TiKSe<sub>2</sub> in R-3m | DFT-r2SCAN | average volume per atom 24.1 Å³ per atom
V<sub>3</sub>BrCl<sub>5</sub> in Cm | DFT-r2SCAN | average volume per atom 21.2 Å³ per atom
PdI2Br2 in Cmmm, #65 | rev-vdW-DF2 | average volume per atom 30.9 Å³ per atom
CsCr3O8 in P-3m1 | DFT-r2SCAN | average volume per atom 17.0 Å³ per atom [experimental value: CsCr3O8 (Pnma): volume 15.12 Å³/atom (diffraction)]
NiKIO<sub>6</sub> in P312 | DFT-r2SCAN | average volume per atom 14.3 Å³ per atom
Ta<sub>3</sub>Zr<sub>7</sub>N<sub>5</sub> in Amm2 | DFT-r2SCAN | average volume per atom 14.9 Å³ per atom
Si<sub>6</sub>O<sub>11</sub>Cl<sub>2</sub> in Fmm2 | DFT-PBE | average volume per atom 19.3 Å³ per atom
YBa<sub>2</sub>BSe<sub>5</sub> in P-1 | r2SCAN+rVV10 | average volume per atom 28.0 Å³ per atom
VMnO<sub>3</sub> in R-3 | DFT-r2SCAN | average volume per atom 10.4 Å³ per atom
Tl<sub>2</sub>Rh in I4/mcm | DFT-r2SCAN | average volume per atom 21.6 Å³ per atom
BaAlBO<sub>3</sub>F<sub>2</sub> in P6<sub>3</sub>/m | r2SCAN+rVV10 | average volume per atom 11.9 Å³ per atom [experimental value: volume 12.12 Å³/atom (diffraction)]
Lu(OH)3 in P63 | r2SCAN+rVV10 | average volume per atom 9.3 Å³ per atom
AlNa<sub>2</sub>BO<sub>4</sub> in Pc | DFT-r2SCAN | average volume per atom 10.4 Å³ per atom
AuCs in Pnma | r2SCAN+rVV10 | average volume per atom 38.1 Å³ per atom [experimental value: AuCs (Pm-3m): volume 38.71 Å³/atom (diffraction)]
2H-NiSrO<sub>3</sub> | r2SCAN+rVV10 | average volume per atom 11.7 Å³ per atom
ScSCl in Pmmn | DFT-PBE | average volume per atom 27.2 Å³ per atom
PdTl2Pb2 in P4/mnc | DFT-r2SCAN | average volume per atom 26.9 Å³ per atom
Ba<sub>2</sub>NH in R-3m | DFT-PBE | average volume per atom 24.2 Å³ per atom [experimental value: volume 23.97 Å³/atom (293 K, diffraction)]
NaOH in P2<sub>1</sub>/c | DFT-r2SCAN | average volume per atom 9.8 Å³ per atom [experimental value: NaOH (P21/m): volume 10.98 Å³/atom (diffraction)]
GaP<sub>3</sub>O<sub>9</sub> in Cc | DFT-r2SCAN | average volume per atom 12.0 Å³ per atom
CH<sub>3</sub>SI in P2<sub>1</sub> | rev-vdW-DF2 | average volume per atom 17.0 Å³ per atom
Rb9I7 in Immm | r2SCAN+rVV10 | average volume per atom 54.7 Å³ per atom
PbCsBr<sub>3</sub> in P-1 | r2SCAN+rVV10 | average volume per atom 40.0 Å³ per atom [experimental value: PbCsBr3 (Pnma): volume 39.66 Å³/atom (293 K, diffraction)]
Li2PaSe3 in Immm | r2SCAN+rVV10 | average volume per atom 22.9 Å³ per atom